Calculated properties

We ran GGA-PBEsol on Mn3Fe3Si2 (space group P-6m2) and found that its calculated energy band gap is 0.0 eV. We ran PET-OMat-S (machine-learned potential) on Sn<sub>2</sub>Hf<sub>4</sub>SiGeO<sub>16</sub> (space group P-4m2, No. 115) and found that its volume per atom is 12 Å^3/atom. When NbVO4 (space group Pmn21) (+0.75% uniaxial strain along [010]) is calculated with GGA-PBEsol, the longest Nb–neighbour distance in the first coordination sphere is 2.164 Å and the mean ε<sub>trans</sub> is -0.303 %. When Ga<sub>2</sub>YLaO<sub>6</sub> (space group P3m1, No. 156) is calculated with GGA-PBEsol, the calculated direct band gap is 1.440 eV. When Pb<sub>3</sub>La (space group Pm-3m, No. 221) (on the lattice of LaIn3) is calculated with GGA-PBEsol, the K<sub>0</sub> is 90 GPa. When Cd<sub>4</sub>Ni (space group Im-3m, No. 229) is calculated with PET-OMat-S (machine-learned potential), the formation energy from the elements is 0.0 eV atom⁻¹. We ran GGA-PBEsol on PbHg3Se2Te2 (space group Cm) and found that its mean Hg-site bond distance (CN = 4) is 2.759 Å. We ran r²SCAN on ordered Sn<sub>0.5</sub>Ge<sub>0.5</sub> (space group Cm, No. 8) (-0.5% biaxial strain in the (001) plane) and found that its calculated energy band gap is 0.0 eV. When Ni<sub>3</sub>ISn<sub>2</sub>N (space group R3m, No. 160) (-1% uniaxial strain along [1-100]) is calculated with GGA-PBEsol, the electronic density of states near the Fermi level (within about 0.2 eV) is 0.466 states/eV per atom, the strain energy E<sub>s</sub> is 0.262 meV per atom and the uniaxial stress (+ tensile, − compressive) is -0.476 GPa. We ran GGA-PBEsol on ordered HgS<sub>0.8</sub>Se<sub>0.2</sub> (space group I-4m2, No. 119) (remark: without LO-TO splitting) and found that its maximum zone-center phonon frequency (no LO-TO splitting) is 264 cm^-1. We ran SevenNet-l3i5 (machine-learned potential) on Ti<sub>2</sub>NbTa<sub>3</sub>C<sub>6</sub> (space group Pm, No. 6) (+2.25% biaxial strain in the (001) plane, other dimensions held) and found that its strain energy E<sub>s</sub> is 22.25 meV per atom and its ⟨σ<sub>∥</sub>⟩ (tension positive) is 13.80 GPa. We ran PET-MAD-S 1.6 (machine-learned potential) on rock salt sodium chloride (space group Fm-3m, No. 225) (-1% uniaxial strain along [001]) (remark: without LO-TO splitting) and found that its maximum zone-center phonon frequency (no LO-TO splitting) is 189 cm^-1. Measurements on NaCl (Fm-3m) find a highest zone-centre phonon of 164 cm⁻¹ (film, far-infrared transmission). When VOCl (vanadium(III) oxychloride) (space group P2/c, No. 13) is calculated with HSE, the maximum site-projected spin moment is 1.794 μB. Experimentally, it has an ordered moment of 1.3 μB (monoclinic low-temperature phase, P112/n, for V, 2 K, neutron powder diffraction). When Hf3VO8 (space group Amm2) is calculated with MACE-MPA-0 (machine-learned potential), the volume per atom is 11 Å^3/atom. We ran revTPSS on CoIrRuTa (space group Pmmm, No. 47) (-1% biaxial strain in the (100) plane) and found that its electronic density of states near the Fermi level (within about 0.2 eV) is 0.777 states/eV per atom and its Fermi velocity averaged over the Fermi surface is 4.141 10⁵ m/s. When InB<sub>5</sub>P<sub>6</sub> (space group Cm, No. 8) is calculated with PET-OMAD-S (machine-learned potential) (remark: without LO-TO splitting), the maximum zone-center phonon frequency (no LO-TO splitting) is 804 cm^-1. We ran GGA-PBEsol on ordered GeSe<sub>0.25</sub>Te<sub>0.75</sub> (space group C2/m, No. 12) (remark: doubtful: the gap is so narrow that the bands may be inverted) and found that its m<sub>h</sub>* (harmonic average over directions) is 0.058 m₀. We ran PBE+U on HfGeO4 (space group Cmmm) and found that its wavenumber of the lowest-lying optical phonon at the Brillouin zone centre (negative if imaginary) is 135.4 cm^-1. When MnVAs2Br2 (space group Pm) is calculated with SevenNet-0 (machine-learned potential) (remark: doubtful: it relaxed to a cell whose proportions differ from the given one's by over 8%), the formation energy from the elements is -0.3 eV atom⁻¹. When CuCo7 (space group P4/mmm) (-1.5% biaxial strain in the (001) plane) is calculated with GGA-PBEsol, the magnetic moment is 1.4 μ_B/atom. We ran HSE on a freestanding sheet of GeSSe and found that its calculated energy band gap is 0.7 eV. We ran PBE+U on Cr<sub>4</sub>MnMgO<sub>8</sub> (space group I-4m2, No. 119) and found that its formation energy from the elements is -2.5 eV atom⁻¹. When Ti6CP5 (space group P2/m) is calculated with SevenNet-l3i5 (machine-learned potential) (remark: without LO-TO splitting), the maximum zone-center phonon frequency (no LO-TO splitting) is 594 cm^-1. We ran r²SCAN on GeFe2O4 (space group I41/amd) and found that its calculated E<sub>CBM</sub> − E<sub>VBM</sub> over the mesh k-points only (may exceed the true E<sub>g</sub>, taken as 0 if below 0.1 eV) is 0.25 eV.